Calculated properties

zircon-type lutetium orthophosphate (at 3 gigapascals) was studied in DFT-PBEsol, where its a equals 6.744 angstrom, its lattice constant c equals 5.931 angstrom, its volumetric mass density equals 6.646 g/cc, its mean nearest-neighbour distance equals 1.658 angstrom, its shortest bond length from O to its first coordination sphere equals 1.544 angstrom and its distance from O to its farthest first-shell neighbor equals 1.544 angstrom. When LuPO4 (I41/amd) at ambient pressure is measured, a = 6.783, c = 5.947 Å (diffraction) and the density is 6.53 g/cm³.

Within DFT-PBEsol, B2PSb (P-4m2) (at 4 gigapascals) is found to have an a of 3.399 angstrom, a lattice constant c of 4.874 angstrom, a volumetric mass density of 5.141 g/cc, a mean nearest-neighbour distance of 2.045 angstrom, a shortest bond length from Sb to its first coordination sphere of 2.199 angstrom and a distance from Sb to its farthest first-shell neighbor of 2.199 angstrom.

wurtzite cadmium selenide (P63mc) (at 4 gigapascals) was studied in DFT-PBEsol, where its a equals 4.212 angstrom, its lattice constant c equals 6.888 angstrom, its volumetric mass density equals 6.007 g/cc, its mean nearest-neighbour distance equals 2.580 angstrom, its shortest bond length from Se to its first coordination sphere equals 2.580 angstrom and its distance from Se to its farthest first-shell neighbor equals 2.583 angstrom. In the lab, CdSe (P63mc) at ambient pressure shows a density of 5.74 g/cm³ (300 K). In the lab, CdSe (wurtzite, P63mc) at ambient pressure shows a = 4.3, c = 7.007 Å.

rutile ruthenium oxide was studied in DFT-PBEsol, where its a equals 4.466 angstrom, its lattice constant c equals 3.094 angstrom, its volumetric mass density equals 7.161 g/cc and its mean nearest-neighbour distance equals 1.933 angstrom. When it is measured, a = 4.51, c = 3.11 Å (tetragonal) and the density is 6970 kg/m³ (tetragonal, 298 K).

Within DFT-PBEsol, iridium dioxide (P42/mnm) (at 3 gigapascals) is found to have an a of 4.453 angstrom, a lattice constant c of 3.149 angstrom, a volumetric mass density of 11.93 g/cc, a mean nearest-neighbour distance of 1.946 angstrom, a shortest bond length from O to its first coordination sphere of 1.946 angstrom and a distance from O to its farthest first-shell neighbor of 1.981 angstrom. In experiments on IrO2 (P42/mnm) at ambient pressure, the density is 11.7 g/cm³. In experiments on IrO2 (rutile, P42/mnm) at ambient pressure, a = 4.49, c = 3.14 Å.

rock-salt ZrN (Fm-3m) was studied in DFT-PBEsol, where its a equals 4.552 angstrom, its volumetric mass density equals 7.410 g/cc, its mean nearest-neighbour distance equals 2.276 angstrom, its shortest bond length from Zr to its first coordination sphere equals 2.276 angstrom and its distance from Zr to its farthest first-shell neighbor equals 2.276 angstrom. In experiments on it, a = 4.61 Å (rock salt) and the density is 7.349 g/cm³ (NaCl type, X-ray density).

rock-salt BaTe (Fm-3m) was studied in DFT-PBEsol, where its a equals 6.949 angstrom, its volumetric mass density equals 5.244 g/cc and its mean nearest-neighbour distance equals 3.474 angstrom. Experimentally, BaTe (Fm-3m) has a = 6.99 Å (powder, X-ray diffraction) and a density of 5.13 g/cm³ (298 K).

zinc-blende AlAs (F-43m) (-1% biaxial strain in the (111) plane) was studied in DFT-PBEsol, where its a equals 5.654 angstrom, its volumetric mass density equals 3.746 g/cc, its mean nearest-neighbour distance equals 2.445 angstrom, its shortest bond length from As to its first coordination sphere equals 2.445 angstrom, its distance from As to its farthest first-shell neighbor equals 2.458 angstrom and its ε_zz (z normal to the (111) plane) equals 0.550 %. Experiment gives unstrained AlAs (F-43m) a = 5.66 Å (298 K) and a density of 3.7 g/cm³.

Al5RuW2 (P4/mmm) was studied in DFT (r2SCAN), where its a equals 3.797 angstrom, its lattice constant c equals 8.200 angstrom, its volumetric mass density equals 8.479 g/cc and its mean nearest-neighbour distance equals 2.685 angstrom.

GeSi7 (I-42m) was studied in DFT (r2SCAN), where its a equals 5.465 angstrom, its lattice constant c equals 10.93 angstrom, its volumetric mass density equals 2.739 g/cc and its mean nearest-neighbour distance equals 2.359 angstrom.

cooperite (platinum monosulfide) (-2.25% [001] uniaxial strain) was studied in DFT-PBEsol, where its a equals 3.510 angstrom, its lattice constant c equals 5.930 angstrom, its volumetric mass density equals 10.32 g/cc, its mean nearest-neighbour distance equals 2.297 angstrom, its shortest bond length from Pt to its first coordination sphere equals 2.297 angstrom and its distance from Pt to its farthest first-shell neighbor equals 2.297 angstrom. As measured, unstrained PtS (P42/mmc) has a density of 10.04 g/cm³ (298 K). As measured, unstrained PtS (cooperite, P42/mmc) has a = 3.47, c = 6.12 Å.

monoclinic ZrO2 (P21/c) was studied in DFT-PBEsol, where its a equals 5.131 angstrom, its unit-cell parameter b equals 5.215 angstrom, its lattice constant c equals 5.297 angstrom, its volumetric mass density equals 5.856 g/cc, its mean nearest-neighbour distance equals 2.084 angstrom and its angle β between the conventional lattice vectors a and c equals 99.58 degrees. When it is measured, a = 5.145, b = 5.208 Å (monoclinic (baddeleyite), on the paper's own axes) and the density is 5850 kg/m³ (monoclinic baddeleyite, 298 K).

CsCl-type ruthenium aluminide was studied in DFT-PBEsol, where its a equals 2.975 angstrom, its volumetric mass density equals 8.072 g/cc, its mean nearest-neighbour distance equals 2.577 angstrom, its shortest bond length from Al to its first coordination sphere equals 2.577 angstrom and its distance from Al to its farthest first-shell neighbor equals 2.577 angstrom. Experiment gives it a = 2.992 Å (diffraction) and a density of 7.95 g/cm³ (B2).

GaAlN2 (P3m1) (-2.4% biaxial strain in the (0001) plane) was studied in DFT-PBEsol, where its a equals 3.072 angstrom, its lattice constant c equals 5.162 angstrom, its volumetric mass density equals 4.907 g/cc, its mean nearest-neighbour distance equals 1.888 angstrom, its shortest bond length from Ga to its first coordination sphere equals 1.910 angstrom and its distance from Ga to its farthest first-shell neighbor equals 1.951 angstrom.

Within DFT-PBEsol, GaInO3 II (+1.6% [0001] uniaxial strain) is found to have an a of 3.313 angstrom, a lattice constant c of 12.26 angstrom, a volumetric mass density of 6.628 g/cc, a mean nearest-neighbour distance of 1.999 angstrom, a shortest bond length from Ga to its first coordination sphere of 1.913 angstrom and a distance from Ga to its farthest first-shell neighbor of 1.986 angstrom. In experiments on unstrained GaInO3 (P63/mmc), a = 3.31, c = 12.039 Å (diffraction).

Within DFT-PBEsol, NbNaS2 (P63/mmc) is found to have an a of 3.375 angstrom, a lattice constant c of 14.18 angstrom, a volumetric mass density of 4.275 g/cc, a mean nearest-neighbour distance of 2.562 angstrom, a shortest bond length from S to its first coordination sphere of 2.485 angstrom and a distance from S to its farthest first-shell neighbor of 2.485 angstrom. Experiment gives it a = 3.366, c = 14.52 Å (diffraction).

rocksalt titanium mononitride was studied in DFT-PBEsol, where its a equals 4.205 angstrom, its volumetric mass density equals 5.529 g/cc, its mean nearest-neighbour distance equals 2.102 angstrom, its shortest bond length from N to its first coordination sphere equals 2.102 angstrom and its distance from N to its farthest first-shell neighbor equals 2.102 angstrom. In the lab, it shows a = 4.24 Å (cubic, 298 K) and a density of 5.39 g/cm³ (B1, 298 K, composition about TiN0.97).

Within DFT-PBEsol, L21 InCu2Ti is found to have an a of 6.153 angstrom, a volumetric mass density of 8.264 g/cc and a mean nearest-neighbour distance of 2.664 angstrom. In experiments on it, a = 6.222 Å (Cu2MnAl type).

CrB-type nickel monoboride (ε_biax = +2% in the (001) plane) was studied in DFT-PBEsol, where its a equals 2.952 angstrom, its unit-cell parameter b equals 7.448 angstrom, its lattice constant c equals 2.912 angstrom, its volumetric mass density equals 7.209 g/cc, its mean nearest-neighbour distance equals 1.950 angstrom and its shortest bond length from Ni to its first coordination sphere equals 2.121 angstrom. Experimentally, NiB (Cmcm) has a = 2.925, b = 7.396, c = 2.966 Å (diffraction, on the paper's own axes). Experimentally, unstrained NiB (CrB type, Cmcm) has a density of 7.13 g/cm³.

zincblende gallium(III) arsenide (F-43m) (ε_biax = -3% in the (111) plane) was studied in DFT-PBEsol, where its a equals 5.579 angstrom, its volumetric mass density equals 5.542 g/cc, its mean nearest-neighbour distance equals 2.407 angstrom, its shortest bond length from Ga to its first coordination sphere equals 2.407 angstrom and its distance from Ga to its farthest first-shell neighbor equals 2.444 angstrom. Experimentally, unstrained GaAs (F-43m) has a density of 5.31 g/cm³ (crystalline). Experimentally, unstrained GaAs (zincblende, F-43m) has a = 5.65 Å (298 K).

delafossite CuLaO2 (R-3m) (at 16 gigapascals) was studied in DFT (r2SCAN), where its a equals 3.674 angstrom, its lattice constant c equals 16.53 angstrom, its volumetric mass density equals 6.047 g/cc, its mean nearest-neighbour distance equals 1.902 angstrom, its shortest bond length from O to its first coordination sphere equals 1.755 angstrom and its distance from O to its farthest first-shell neighbor equals 1.755 angstrom. In the lab, CuLaO2 (R-3m) at ambient pressure shows a = 3.83, c = 17.1 Å (diffraction).

Within DFT-PBEsol, 3C-elemental silver (at 6 gigapascals) is found to have an a of 3.995 angstrom, a volumetric mass density of 11.24 g/cc, a mean nearest-neighbour distance of 2.825 angstrom, a shortest bond length from Ag to its first coordination sphere of 2.825 angstrom, a distance from Ag to its farthest first-shell neighbor of 2.825 angstrom and a volumetric change of -4.348 %. As measured, Ag (Fm-3m) at ambient pressure has a = 4.085 Å and a density of 10.5 g/cm³ (pure).

KO3Br (R3m) (at 1.5 GPa) was studied in DFT (r2SCAN), where its a equals 5.892 angstrom, its volumetric mass density equals 3.492 g/cc, its mean nearest-neighbour distance equals 1.912 angstrom, its shortest bond length from K to its first coordination sphere equals 2.869 angstrom, its distance from K to its farthest first-shell neighbor equals 2.990 angstrom and its volumetric change equals -5.381 %. In experiments on KO3Br (R3m) at ambient pressure, a = 6.011, c = 8.152 Å and the density is 3270 kg/m³ (291 K).

D022 niobium trialuminide (I4/mmm) (-1% [110] uniaxial strain) was studied in DFT-PBEsol, where its a equals 3.806 angstrom, its lattice constant c equals 8.582 angstrom, its volumetric mass density equals 4.644 g/cc, its mean nearest-neighbour distance equals 2.677 angstrom, its shortest bond length from Al to its first coordination sphere equals 2.677 angstrom and its distance from Al to its farthest first-shell neighbor equals 2.868 angstrom. Experimentally, unstrained NbAl3 (DO22, I4/mmm) has a density of 4.5 g/cm³ (approximate). Experimentally, unstrained NbAl3 (D0_22, I4/mmm) has a = 3.841, c = 8.609 Å.

Hg4SeTe3 (P-4m2) was studied in DFT-PBEsol, where its a equals 4.554 angstrom, its lattice constant c equals 12.79 angstrom, its volumetric mass density equals 7.912 g/cc and its mean nearest-neighbour distance equals 2.769 angstrom.

Al2NiRh (P4/mmm) was studied in DFT-PBEsol, where its a equals 2.931 angstrom, its lattice constant c equals 5.813 angstrom, its volumetric mass density equals 7.169 g/cc and its mean nearest-neighbour distance equals 2.514 angstrom.

L12 SnNi3 (Pm-3m) was studied in DFT-PBEsol, where its a equals 3.678 angstrom, its volumetric mass density equals 9.837 g/cc and its mean nearest-neighbour distance equals 2.601 angstrom. When it is measured, a = 3.734 Å (single crystal, single-crystal X-ray diffraction).

Within DFT-PBEsol, GeSiC2 (P-4m2) is found to have an a of 3.156 angstrom, a lattice constant c of 4.454 angstrom, a volumetric mass density of 4.668 g/cc and a mean nearest-neighbour distance of 1.915 angstrom.

Within DFT-PBEsol, zinc-blende GaP (F-43m) (-1% biaxial strain in the (111) plane) is found to have an a of 5.410 angstrom, a volumetric mass density of 4.225 g/cc, a mean nearest-neighbour distance of 2.340 angstrom, a shortest bond length from Ga to its first coordination sphere of 2.340 angstrom, a distance from Ga to its farthest first-shell neighbor of 2.352 angstrom and an ε_zz (z normal to the (111) plane) of 0.433 %. Experiment gives unstrained GaP (cubic -43m, F-43m) a density of 4130 kg/m³, or 4.13 g/cm³. Experiment gives unstrained GaP (sphalerite, F-43m) a = 5.445 Å.

Within DFT-PBEsol, L12 Ir3Nb is found to have an a of 3.882 angstrom, a volumetric mass density of 19.00 g/cc and a mean nearest-neighbour distance of 2.745 angstrom. Experiment gives Ir3Nb (Pm-3m) a = 3.89 Å (L1_2) and a density of 18.8 g/cm³ (L12).

Within DFT-PBEsol, tetragonal perovskite lead titanium oxide (ε_biax = -0.8% in the (001) plane) is found to have an a of 3.830 angstrom, a lattice constant c of 4.383 angstrom, a volumetric mass density of 7.827 g/cc, a mean nearest-neighbour distance of 1.983 angstrom, a shortest bond length from Ti to its first coordination sphere of 1.755 angstrom and a distance from Ti to its farthest first-shell neighbor of 1.962 angstrom. Experimentally, unstrained PbTiO3 (P4mm) has a density of 7.96 g/cm³. Experimentally, unstrained PbTiO3 (tetragonal perovskite, P4mm) has a = 3.9, c = 4.142 Å (298 K, X-ray powder diffraction).

Within PBE+D3(BJ), B2NP (Amm2) (-1.5% uniaxial strain along [100]) is found to have an a of 2.828 angstrom, a unit-cell parameter b of 3.264 angstrom, a lattice constant c of 8.978 angstrom, a volumetric mass density of 2.669 g/cc, a mean nearest-neighbour distance of 1.553 angstrom and a shortest bond length from P to its first coordination sphere of 1.835 angstrom.